{"compound": "orthorhombic CdKP3", "space_group": "P212121", "method": "r2SCAN", "volume [Å³/atom]": 24.0}
{"compound": "scheelite-type HfSiO4", "space_group": "I41/a", "method": "HSE06", "calculated direct gap E_g^dir [eV]": 6.89, "calculated band gap including spin-orbit coupling [eV]": 6.71, "experimental value": "HfSiO4 (amorphous): band gap 6.0 eV"}
{"compound": "orthorhombic Au10CaK (120) surface", "space_group": "Pmmm", "method": "r2SCAN", "γ_surf [J/m2]": 0.78}
{"compound": "tetragonal W3Ta2Ge2Si8", "space_group": "P4/nmm", "method": "r2SCAN+rVV10", "ρ_calc [g cm⁻³]": 10.11, "decomposition energy (negative if stable) [meV per atom]": 54, "energy of cohesion [eV per atom]": 6.21, "total density of states (TDOS) at E_F [per eV per atom]": 0.16}
{"compound": "monoclinic VTiGdSrO6", "space_group": "P21", "method": "derived from displacements and Berry phases for the dielectric response (r2SCAN+U)", "mean wavenumber of the polar vibrational modes [cm^-1]": 161}
{"compound": "NaBiCl4", "space_group": "P21212", "method": "r2SCAN+rVV10", "E_form [eV per atom]": -1.53}
{"compound": "cubic Si19C4", "space_group": "I-43m", "method": "r2SCAN", "calculated E_gap [eV]": 0.00}
{"compound": "orthorhombic Bi2SrS4", "space_group": "Pnma", "system": "without spin polarization", "method": "r2SCAN", "volume [Å³/atom]": 28.0}
{"compound": "tetragonal Au2MgO4 (110) surface", "space_group": "I41/a", "method": "r2SCAN", "remark": "may be polar", "γ_surf [J/m2]": 1.38}
{"compound": "hexagonal AgI", "space_group": "P63mc", "method": "PBEsol, with HSE06's band energies", "weighted electron mobility μ(m*_DOS/m_e)^(3/2) [cm²/(V s)]": 16, "electron mobility along [001] (tetragonal) or [0001] (trigonal or hexagonal) [cm²/(V s)]": 180}
{"compound": "nasonite (Pb6Ca4Si6O21Cl2)", "method": "r2SCAN+rVV10", "orientation-averaged dn/dp [10⁻³ per GPa]": 11.48, "stress-optical constant C_max [per TPa]": 4.60, "highest AO figure of merit for longitudinal acoustic waves [10⁻¹⁵ s³/kg]": 7.90, "Brillouin figure (n⁷p²/ρv)_max [10⁻⁹ m² s/kg]": 222}
{"compound": "trigonal GaGe", "space_group": "P-3m1", "method": "r2SCAN", "net spin moment [μ_B/atom]": 0.00}
{"compound": "orthorhombic ordered Rb0.75Li0.25Br", "space_group": "Pmmn", "method": "r2SCAN+rVV10", "bulk modulus B_0 [GPa]": 17}
{"compound": "monoclinic Ta2Cu4Ag2TeSe7", "space_group": "Pm", "method": "r2SCAN+rVV10", "volume [Å³/atom]": 24.5}
{"compound": "B2 GaNi", "space_group": "Pm-3m", "method": "r2SCAN", "root-mean-square Fermi speed ⟨v_F²⟩^(1/2) [10⁵ m/s]": 7.90, "a-axis plasma energy ħω_p [eV]": 7.42, "b-axis plasma frequency [eV]": 7.42, "c-axis plasma frequency [eV]": 7.42}
{"compound": "monoclinic Ca2ReO8As", "space_group": "C2", "method": "r2SCAN", "net spin moment [μ_B/atom]": 0.00}
{"compound": "triclinic AlGaZnCu2Se5 (302) surface", "space_group": "P1", "method": "r2SCAN", "γ_surf [J/m2]": 0.49}
{"compound": "hexagonal Al2Zr3SiC5", "space_group": "P63mc", "method": "r2SCAN+rVV10", "ρ_calc [g cm⁻³]": 5.21, "decomposition energy (negative if stable) [meV per atom]": 164, "energy of cohesion [eV per atom]": 6.80, "total density of states (TDOS) at E_F [per eV per atom]": 0.17}
{"compound": "hexagonal InMg2N", "space_group": "P63/mmc", "method": "G₀W₀@r2SCAN", "hot-electron lifetime at 2 eV (G0W0) [fs]": 6.2, "electron λ_inel (2 eV, G₀W₀) [nm]": 9.3, "electron λ_inel (5 eV, G₀W₀) [nm]": 1.5, "τ_h at 2 eV (G₀W₀) [fs]": 6.0, "inelastic mean free path (IMFP) of 2 eV holes from G₀W₀ [nm]": 2.7}
{"compound": "Fe3Co9Si4", "space_group": "I4/mmm", "method": "r2SCAN", "net spin moment [μ_B/atom]": 1.31}
{"compound": "anatase HfO2", "space_group": "I41/amd", "method": "r2SCAN", "calculated direct gap E_g^dir [eV]": 5.27, "experimental value": "HfO2 (monoclinic, P21/c): smallest direct gap 5.61 eV (powder, 300 K, diffuse reflectance)"}
{"compound": "Cd4SnAs2Se3", "space_group": "I-4m2", "method": "r2SCAN", "ρ_calc [g cm⁻³]": 5.54, "decomposition energy (negative if stable) [meV per atom]": 12, "energy of cohesion [eV per atom]": 2.61}
{"compound": "Ni2LiO4 spinel", "method": "r2SCAN", "remark": "the magnetic order is undecided", "highest magnetic moment on any atom [Bohr magnetons]": 0.49, "magnetisation μ_0M [T]": 0.00, "magnitude of the spin polarisation of the Fermi-level density of states [%]": 0.00}
{"compound": "triclinic Ag5Li3Si4P8", "space_group": "P1", "method": "r2SCAN", "volume [Å³/atom]": 18.1}
{"compound": "rhombohedral NbNa2N2", "space_group": "R-3m", "method": "r2SCAN+rVV10", "ρ_calc [g cm⁻³]": 3.67, "energy of cohesion [eV per atom]": 4.49, "total density of states (TDOS) at E_F [per eV per atom]": 0.274}
{"compound": "rhombohedral Zn3Ag6Si5Te12", "space_group": "R3", "method": "r2SCAN", "E_form [eV per atom]": -0.17}
{"compound": "orthorhombic ScHgCsSeS2", "space_group": "Cmcm", "method": "HSEsol", "calculated direct gap E_g^dir [eV]": 2.53, "calculated band gap including spin-orbit coupling [eV]": 2.50, "ρ_calc [g cm⁻³]": 5.31, "decomposition energy (negative if stable) [meV per atom]": 94}
{"compound": "tetragonal Ga4GeN5", "space_group": "I-4", "method": "r2SCAN+rVV10", "net spin moment [μ_B/atom]": 0.00}
{"compound": "trigonal ReWCaCsO8", "space_group": "P3m1", "method": "r2SCAN", "shear modulus μ [GPa]": 10, "Young's modulus [GPa]": 27}
{"compound": "monoclinic VPdB5P6O26 (17-1) surface", "space_group": "P2", "method": "r2SCAN", "remark": "perhaps lowered by a distortion", "γ_surf [J/m2]": 1.27}
{"compound": "monoclinic NbGaO4", "space_group": "C2/m", "method": "r2SCAN with the gap of HSE06, with independent particles", "thin-film extinction coefficient (k) at λ = 193 nm": 0.96, "thin-film refractive index (n) at λ = 193 nm": 2.82}
{"compound": "CsMoOBr3F2", "space_group": "P-1", "method": "the Bethe-Salpeter equation (on r2SCAN's bands)", "E_b^BSE (lowest singlet exciton) [eV]": 1.356, "E(first bright exciton) − E(S_1) [meV]": 117, "energy spacing from the lowest singlet exciton (S_1) to the first nondark one [meV]": 117, "total oscillator strength of the lowest bright exciton [per nm³]": 0.14, "polarization-maximized oscillator strength of the lowest bright excitonic transition [per nm³]": 0.4, "energy of the lowest singlet exciton relative to the lowest triplet [meV]": 487.0}